Simulation summary

Within LDA, Sn3Si5 (space group R3m, #160) is found to have a volume of 25 Å³/atom.
Fe4Ru4Sm3B6 (space group Fmmm, #69) was studied in GGA-PBE, where its lattice constant a equals 5.272 Å, its lattice constant b equals 9.745 Å and its lattice constant c equals 17.23 Å.
Within GGA-PBE, TaCo3 (space group R-3m) (+1.5% uniaxial strain along [0001]) is found to have a density of states within about 0.4 eV of the Fermi level of 1.140 states/eV per atom, an energy relative to the unstrained cell of 3.074 meV/atom and a uniaxial stress, positive in tension of 5.712 GPa.
spinel ZnGa2O4 (space group Fd-3m) was studied in GGA-PBEsol, where its calculated smallest direct gap equals 2.663 eV.
Within MACE-MPA-0 (machine-learned potential), Mg3Zn3Al4N8 (space group C2) (+3% uniaxial strain along [010]) is found to have an energy relative to the unstrained cell of 4.911 meV/atom and a uniaxial stress, positive in tension of 4.495 GPa.
ε-InSe (space group P-6m2) was studied in PBE0, where its calculated smallest direct gap equals 1.599 eV. Measurements on it find a band gap of 1.31 eV (4 K, near-band-edge photoluminescence peak).
Within MACE-MPA-0 (machine-learned potential), PbTiO3 (space group Amm2) (-2% biaxial strain in the (100) plane) is found to have an energy relative to the unstrained cell of 4.240 meV/atom and a mean in-plane stress, positive in tension of -2.825 GPa.
Within HSE, Cu2InAlO4 (space group C2/m) (-1% biaxial strain in the (001) plane) is found to have a calculated band gap of 2.4 eV.
Within GGA-PBE, Nb2TaC3 (space group Immm, #71) is found to have a lattice constant a of 3.169 Å, a lattice constant b of 4.480 Å, a lattice constant c of 9.510 Å, a density of 9.906 g/cm³, a mean distance to the nearest neighbour of 2.234 Å and a shortest distance from Nb to its first shell of neighbours of 2.240 Å.
Within GGA-PBE, WGe2 (space group I4/mmm) (on the lattice of WSi2) is found to have a density of states within about 0.2 eV of the Fermi level of 0.178 states/eV per atom and a mean Fermi velocity of 5.022 10⁵ m/s.
Cu2SeBr2 (space group Pmmm) (at 1 GPa) was studied in rev-vdW-DF2, where its density of states within about 0.2 eV of the Fermi level equals 0.821 states/eV per atom.
Within PET-OMAD-S (machine-learned potential), NbSiC2 (space group P3m1, #156) (P3m1 atomic arrangement with 25% mixed pairs) is found to have a volume of 12 Å³/atom.
Within CHGNet 0.3.0 (machine-learned potential), TiNbO4 (space group Cmmm) is found to have a volume of 12 Å³/atom.
aragonite-type lanthanum borate (at 3 gigapascals) was studied in GGA-PBEsol, where its volume equals 12 Å³/atom. Experiment gives LaBO3 (Pnma) at ambient pressure a volume of 12.52 Å³/atom (diffraction).
Mg3Zn2O5 (space group R-3m) (+1.5% uniaxial strain along [0001]) was studied in SevenNet-l3i5 (machine-learned potential), where its volume equals 10 Å³/atom.
Within r²SCAN, α-Zr (space group P63/mmc) (+2% uniaxial strain along [11-20]) is found to have a density of states within about 0.2 eV of the Fermi level of 0.865 states/eV per atom, a mean Fermi velocity of 3.701 10⁵ m/s, an energy relative to the unstrained cell of 3.420 meV/atom and a uniaxial stress, positive in tension of 2.198 GPa.
Within GGA-PBEsol, MoSnPbO6 (space group P312, #149) is found to have a calculated smallest direct gap of 0.751 eV.
Within MACE-MPA-0 (machine-learned potential), LaNaOS (space group P4/nmm) is found to have an elastic constant C44 of 22.17 GPa, a Poisson's ratio (Hill average) of 0.286, a longitudinal speed of sound in a polycrystal of 4.802 km/s, a transverse speed of sound in a polycrystal of 2.631 km/s and an elastic Debye temperature of 321.8 K.
Within PET-OMat-S (machine-learned potential), soda niter (sodium nitrate) (at 8 gigapascals) is found to have a lowest optical phonon at the zone centre (negative if imaginary) of 28.22 cm⁻¹.
Within GGA-PBEsol, RuCo (space group P3m1) is found to have a density of states within about 0.2 eV of the Fermi level of 1.010 states/eV per atom and a spin polarisation near the Fermi level of -10.93 %.
MgCu2-type Al2Sc was studied in r²SCAN, where its density equals 3.045 g/cm³, its mean distance to the nearest neighbour equals 2.825 Å, its lattice constant a equals 7.557 Å and its mean distance from the Sc site to its 16 nearest neighbours equals 3.168 Å. As measured, it has a density of 3.017 g/cm³ (X-ray density) and a = 7.58 Å (Cu2Mg type).
HfAl2CaO6 (space group P4/mmm, #123) (at 6 gigapascals) was studied in GGA-PBE, where its lattice constant a equals 3.633 Å, its lattice constant c equals 7.315 Å, its density equals 6.337 g/cm³, its mean distance to the nearest neighbour equals 1.962 Å and its mean distance from the Ca site to its 12 nearest neighbours equals 2.679 Å.
Within PBE0, copper(I) iodide (CuI) (space group P4/nmm, #129) is found to have a calculated smallest direct gap of 3.473 eV. When CuI (F-43m) is measured, the band gap is 3.12 eV.
PdCuAl4 (space group P4/mmm) was studied in GGA-PBEsol, where its density of states within about 0.2 eV of the Fermi level equals 0.345 states/eV per atom.
TaSbO5 (space group Cmcm) was studied in GGA-PBE, where its volume equals 19 Å³/atom.
ReSTe (space group R3m, #160) was studied in PBE+D3(BJ), where its volume equals 20 Å³/atom. When ReSTe (F-43m) is measured, the volume is 21.19 Å³/atom (diffraction).
Within r²SCAN, alpha-gallium nitride (biaxially strained by +3.6% in the (0001) plane) is found to have an energy relative to the unstrained cell of 37.53 meV/atom and a mean in-plane stress, positive in tension of 13.91 GPa.
Within PET-MAD-S 1.6 (machine-learned potential), SrCdF4 (space group R-3m) is found to have a bulk modulus of 91 GPa.
FeZn13 (space group C2/m) (+1% biaxial strain in the (001) plane) was studied in GGA-PBE, where its calculated band gap equals 0.0 eV.
TiHf2C3 (space group Immm, #71) was studied in LAK (remark: doubtful: it includes the strain energy of another functional's geometry), where its energy of formation equals -1.0 eV/atom.
SnZrMg4Si2N8 (space group P1, #1) was studied in GGA-PBE, where its hole mass (harmonic mean over directions) equals 2.309 m_e.
L12 In3Y was studied in PW91, where its Poisson's ratio (Hill average) equals 0.310, its longitudinal speed of sound in a polycrystal equals 3.472 km/s, its transverse speed of sound in a polycrystal equals 1.822 km/s and its elastic Debye temperature equals 207.0 K.